r²SCAN+rVV10 run on Rb2Mo6Se3S3 (space group P-6) finished: bulk elastic modulus = 40 GPa
DFT-r2SCAN run on TlZnGaO4 (space group R3m) (remark: the crystal is unstable) finished: energy cost of O2 loss = 0.95 eV per molecule
DFT-r2SCAN run on Re2BeSi3 (space group I41md) finished: shear elastic modulus = 212 GPa, Young modulus = 497 GPa
an optimally tuned hybrid (PBE-based) run on Ba2AsI (space group R-3m) finished: tuned fraction of short-range exact exchange = 28.8 %, Wannier spread Ω of the orbital used for tuning = 5.04 Å²
r²SCAN+rVV10 run on EuB2O3F2 (space group Pnc2) (remark: the magnetic order is undecided) finished: largest atomic magnetic moment = 6.82 μB, saturation magnetisation μ_0M_s = 1.07 T, energy by which FM order is favored over the best competing order = 0.0 meV per magnetic atom
DFT-r2SCAN run on Ru2NbIn (space group Fm-3m) finished: shear elastic modulus = 112 GPa, Young modulus = 289 GPa
DFT-r2SCAN run on RbBF4 (space group P4/nbm) finished: volume per atom = 15.4 Å³ per atom [experimental value: RbBF4 (Pnma): volume = 15.61 Å³/atom (diffraction)]
DFT-r2SCAN run on Li2CuO2 (space group Immm) finished: E_form = -1.54 eV/atom [experimental value: formation enthalpy = -778.2 kJ/mol (powder, 298 K, oxide melt drop solution calorimetry)]